First-principles data

CN₄Nb₂SiZr₄ (space group Cm, #8)
functional: DFT-PBEsol
mean nearest-neighbour (NN) distance of carbon for a coordination number of 5: 2.190 Å
mean nearest-neighbour (NN) distance of silicon for a coordination number of 5: 2.566 Å

Ag11CuSn4 (space group Fmm2), neutral Sn vacancy (site 1 of 2), 32-atom cell, from the pure elements
functional: PET-MAD-S 1.6 (machine-learned potential)
energy of formation: 1.02 eV

Mg3CdO4 (space group Pm-3m)
functional: DFT-r2SCAN
bulk modulus K: 163 GPa

InTaS2Se2 (space group Pm)
functional: PBE+D3(BJ)
lattice parameter a: 5.825 Å
unit cell dimension b: 3.616 Å
lattice parameter c: 6.684 Å
volumetric mass density: 6.114 g cm⁻³
average nearest-neighbor distance: 2.524 Å
interaxial angle β in the conventional cell: 92.30 °

GeSiTa(0001) (space group P3₂12, #153), 13.3 Å thick film
functional: DFT-PBE
calculated energy band gap: 0.00 eV
lab value: bulk GeSiTa (phase not stated): band gap = 0 eV (metallic, no gap)

niobium (space group Im3̄m, #229)
functional: DFT-r2SCAN
bulk modulus K: 177 GPa
lab value: bulk modulus = 170.2 GPa (300 K)

Sn2AsBr (space group Pmn21)
functional: rev-vdW-DF2
calculated energy band gap: 0.35 eV

CdMgO₃Zn(100) (space group P2₁/m, #11), 16.4 Å thick film
functional: DFT-PBEsol
work function φ: 5.05 eV

rock-salt potassium fluoride(001), 8.1 Å thick film
functional: HSE06@PBE
calculated smallest direct gap: 7.084 eV
lab value: bulk KF (NaCl structure, Fm-3m): band gap = 11.0 eV (approximate value)

CdHgS₃Zn (space group P3m1, #156), neutral Cd-on-Hg antisite (Cd_Hg), 24-atom cell, μi = μi(pure element)
functional: PBE+D3
energy of formation: -0.79 eV

R8 Si (space group R-3), Ge substituting for Si (site 2 of 2), 1 in 32
functional: PBE0
calculated energy separation between the highest filled and lowest empty states: 0.000 eV

TiIrO4 (space group Cmmm), (100) surface, 12.8 Å film
functional: DFT (LDA)
work function φ: 6.27 eV

PtSe₄Sn (space group P3̄m1, #164), substitutional N on the Se site (N_Se) (next to 3 Pt), 1 in every 16 substituted
functional: DFT-PBE
remark: doubtful: it includes the strain energy of another functional's geometry
energy of substitution: 3.79 eV

C₂Ge₃Si₃Sn₂ (space group P1, #1), substitutional In on the Sn site (In_Sn) (site 1 of 2), 1 in every 6 substituted
functional: AM05
electronic density of states near the Fermi level (within about 0.4 eV): 0.110 states/eV per atom

lanarkite-type dilead molybdate
functional: DFT-PBEsol
remark: doubtful: it includes the strain energy of another functional's geometry
formation energy: -1.65 eV/atom
lab value: formation enthalpy = -1274 kJ/mol (298.15 K, solution calorimetry)

rock-salt scandium nitride(110) (space group Fm3̄m, #225), 11.1 Å thick film
functional: DFT-PBE
electronic density of states near the Fermi level (within about 0.2 eV): 0.055 states/eV per atom

CNScTi (space group R3m, #160)
functional: DFT-PBE
formation energy: -1.28 eV/atom

Cl₂KNa (space group P4/mmm, #123)
functional: DFT-PBE
bulk modulus K: 20 GPa

Ga3As2Sb (space group P3m1), (11-20) surface, 4.1 Å film
functional: vdW-DF-cx
VBM depth below vacuum: 5.13 eV

As₂Sb₂Ta₅ (space group C2/m, #12)
functional: r²SCAN+rVV10
remark: doubtful: it includes the strain energy of another functional's geometry
alloy formation enthalpy from the I4/m parent compounds Ta₅As₄ and Ta₅Sb₄: -17.42 meV per atom

GeO₂Sn (space group P4/nmm, #129), substitutional F on the O site (F_O) (next to 4 Ge), 1 in every 16 substituted
functional: SevenNet-0 (machine-learned potential)
remark: doubtful: it includes the strain energy of another functional's geometry
energy of substitution: -0.27 eV

Sr2ZrTiO6 (space group I4/m), (100) surface, 8.5 Å film
functional: PET-OMat-S (machine-learned potential)
γ_surf: 0.95 J m-2

Pt₄Se₇Te, atomically thin sheet
functional: DFT-r2SCAN
remark: doubtful
E_vac − E_CBM: 4.94 eV

BrGeI (space group P3m1, #156)
functional: HSE06@PBE
calculated energy band gap: 2.83 eV